the copper silver tin antimonide Cu$_{2}$Ag$_{2}$SnSb [P4mm] was studied in GGA-PBEsol, where its volume per atom equals 17.7 Å3/atom.

Within SevenNet-l3i5 (machine-learned potential), the lithium indium gallium selenide Li$_{2}$InGaSe$_{4}$ [I$\bar{4}$2m] is found to have a ΔH$_{f}$ of -0.89 eV atom⁻¹.

NiCuP2 [P-3m1] was studied in GGA-PBEsol, where its θ$_{D}$^el equals 389.4 K.

the lithium scandium oxide LiScO$_{2}$ [I4$_{1}$/amd] was studied in SCAN+rVV10, where its theoretical band gap equals 4.49 eV.

SrNiCuZn intermetallic [R3m] was studied in GGA-PBEsol, where its ΔH$_{f}$ equals -0.15 eV atom⁻¹.

Within GFN1-xTB (tight binding), Ga$_{5}$P$_{4}$As [R3m] (remark: without LO-TO splitting) is found to have a highest optical phonon frequency at Γ of 340 cm^-1.

Within r2SCAN meta-GGA, the hafnium zirconium titanium oxide HfZr$_{2}$TiO$_{8}$ [P$\bar{4}$2m] is found to have a min. optical phonon freq. at Γ (imag. as negative) of 116.7 cm^-1, an average high-frequency dielectric constant of 5.241, a static refractive index n(0) averaged over directions of 2.289 and a Δn (n$_{e}$ − n$_{o}$) of -0.005.

Hf2CrPd [Fm-3m] was studied in HSE06 hybrid DFT, where its ΔH$_{f}$ equals -0.03 eV atom⁻¹.

Within MACE-MPA-0 (machine-learned potential), NiAu$_{3}$ intermetallic [P4/mmm] (-4.5% (001) biaxial strain) is found to have a min. optical phonon freq. at Γ (imag. as negative) of 46.58 cm^-1.

the zinc niobium fluoride ZnNbF$_{6}$ [P312] (+2.4% (0001) biaxial strain) was studied in GGA-PBEsol (remark: without LO-TO splitting), where its highest optical phonon frequency at Γ equals 593 cm^-1.

Within vdW-DF-cx, Sr2Ir3Ge [R-3m] is found to have a density of states N(E) averaged over approximately E$_{F}$ ± 0.2 eV of 0.686 states/eV per atom.

the copper silicide Cu$_{4}$Si [I4/m] (+2.25% strain applied along the [001] axis) was studied in GGA-PBEsol, where its theoretical band gap equals 0.00 eV.

Ti$_{3}$ReAu$_{2}$ intermetallic [P4/mmm] was studied in GGA-PBEsol, where its elastic stiffness coefficient c$_{13}$ equals 144.3 GPa, its elastic stiffness coefficient c$_{33}$ equals 219.5 GPa, its elastic stiffness coefficient c$_{44}$ equals 79.08 GPa, its maximum site-projected spin moment equals 0.661 μ_B, its Hill-averaged Poisson ratio equals 0.337 and its longitudinal sound speed in the polycrystalline material equals 4.605 km s⁻¹.

Within GGA-PBEsol, Sc2GeTe [R3m] is found to have an elastic stiffness coefficient c$_{13}$ of 56.96 GPa, an elastic stiffness coefficient c$_{33}$ of 112.1 GPa, an elastic stiffness coefficient c$_{44}$ of 48.61 GPa, a polarization-averaged intraband plasma energy of 2.544 eV, a bare in-plane plasma frequency ω$_{p}$,ab of 2.321 eV and a Drude plasma frequency for light polarized along c of 2.938 eV.

KCu$_{3}$SSe [P3m1] was studied in HSE06 hybrid DFT, where its CBM effective mass equals 0.47 m₀.

hcp Fe [P6$_{3}$/mmc] was studied in HISS, where its density of states N(E) averaged over approximately E$_{F}$ ± 0.4 eV equals 0.779 states/eV per atom.

YZnSn$_{2}$ intermetallic [P4/nmm] (-0.5% (001) biaxial strain) was studied in r2SCAN meta-GGA, where its density of states N(E) averaged over approximately E$_{F}$ ± 0.2 eV equals 0.377 states/eV per atom, its strain-induced change in total energy equals 0.396 meV per atom and its mean in-plane stress (negative in compression) equals -0.589 GPa.

Within r2SCAN meta-GGA, PtNi5 [P-6m2] (on the lattice of CoNi5) is found to have an average nearest-neighbour interatomic distance of 2.405 Å and an average nearest-neighbor distance at the 12-coordinate Pt site of 2.538 Å.

Within SOGGA, Ti$_{3}$Sn$_{2}$S$_{5}$Se$_{5}$ [P3m1] is found to have a density of states N(E) averaged over approximately E$_{F}$ ± 0.4 eV of 0.297 states/eV per atom.

ZnTl2Se4 [P-42m] was studied in PET-OMAD-S (machine-learned potential) (remark: without LO-TO splitting), where its highest optical phonon frequency at Γ equals 204 cm^-1.

AuCuGa2Te4 [I-42m] was studied in HISS, where its volume per atom equals 28.3 Å3/atom.

ZrRhNiIn intermetallic [F$\bar{4}$3m] was studied in GGA-PBEsol, where its bulk modulus equals 170 GPa.

chalcopyrite AgGaSe$_{2}$ [I$\bar{4}$2d] was studied in DFT-LDA, where its volume per atom equals 23.5 Å3/atom. Experiment gives it a volume of 24.42 Å³/atom (diffraction).

Within GGA-PBEsol, Fr$_{2}$Rb$_{6}$TeSe$_{3}$ [Fmm2] is found to have a longitudinal sound speed in the polycrystalline material of 2.324 km s⁻¹, an isotropic aggregate V$_{S}$ of 1.187 km s⁻¹ and a θ$_{D}$^el of 110.3 K.